GGA-PBEsol gives Mg3Pb4S7 [R-3m, #166] (+0.75% uniaxial strain along [0001]) a volume of 22.1 A^3/atom.
SCAN+rVV10 predicts that monoclinic Ga2S3 (-1.2% biaxial strain in the (001) plane) (remark: doubtful: the cell isn't fully relaxed) has a volume of 21.0 A^3/atom. In the lab, unstrained Ga2S3 (Cc) shows a volume of 21.34 Å³/atom (294 K, diffraction).